Computed values

| compound | symmetry | system | method | remark | result | expt. |
|---|---|---|---|---|---|---|
| HfPtS4 | P2/m | biaxially strained by +1.6% in the (001) plane | MACE-MPA-0+D3(BJ) (machine-learned potential) | - | mean atomic volume 20.4 Å³/atom | - |
| SnSbCl | P3m1 | - | GGA-PBE | - | mean Fermi speed 2.703 10⁵ m/s | - |
| Sn3Si4Ge7 | R3m | biaxially strained by +1.6% in the (0001) plane | GGA-PBE | - | a-axis lattice constant 4.211 angstrom; unit-cell parameter c 70.78 angstrom; ρ 4.478 g/cm3; mean nearest-neighbour (NN) spacing 2.507 angstrom; shortest center-to-vertex distance in the Si coordination polyhedron 2.419 angstrom; distance from silicon to the furthest atom in its first coordination sphere 2.536 angstrom | - |
| HfSnS4 | R-3m | - | SevenNet-0 (machine-learned potential) | - | elastic tensor component C44 27.33 GPa; νH 0.397; polycrystalline longitudinal sound velocity 4.512 km/s; shear sound speed (polycrystalline) 1.862 km/s; Debye temperature (elastic) 226.9 K | - |
| YScSi2O7 | C2 | - | SevenNet-l3i5 (machine-learned potential) | - | E_f -3.19 eV per atom | - |
| Rb3PtO2 | P42/mnm | - | MACE-MPA-0 (machine-learned potential) | - | E_f -1.04 eV per atom | - |
| HfSnSe4 | P-3m1 | biaxially strained by +0.8% in the (0001) plane | PBE+D3(BJ) | - | lattice strain Δd/d0 of the (0001) planes -0.467 % | - |
| SiGe | Ama2 | under uniaxial strain of +0.8% in the [100] direction | LDA | without LO-TO splitting | highest phonon wavenumber at q = 0 (without LO–TO splitting) 477 cm-1 | Si0.5Ge0.5 (diamond-type random alloy, Fd-3m): highest zone-centre phonon = 490 cm⁻¹ (film, 300 K, Raman scattering) |
| Zr3GeO8 | Pmmm | - | mBJ | - | computed band gap 2.81 eV | - |
| Ta10Ge3Si3 | Fmm2 | - | r²SCAN | - | mean atomic volume 16.2 Å³/atom | - |
| barium aluminum tantalate | P4/mmm | - | GGA-PBEsol | - | computed band gap 0.88 eV | - |
| silicon carbide | P63/mmc | - | r²SCAN | - | DOS within ~0.2 eV of EF 0.104 states/eV per atom | - |
| WMoTe4 | - | sheet | PW91 | - | electron affinity (EA) 3.87 eV | - |
| Ca3GeP | Pm-3m | - | GGA-PBE | - | mean atomic volume 31.3 Å³/atom | - |
| HfTi3Si4 | Pm | - | GGA-PBEsol | - | DOS within ~0.2 eV of EF 0.299 states/eV per atom | - |
| BeHgZn2Te4 | C2 | +0.8% biaxial strain in the (001) plane | GGA-PBEsol | - | hole effective mass mh* harmonically averaged over directions 0.172 m_e; strain-induced change in total energy 0.987 meV/atom; mean biaxial stress (tension positive) 0.748 GPa | - |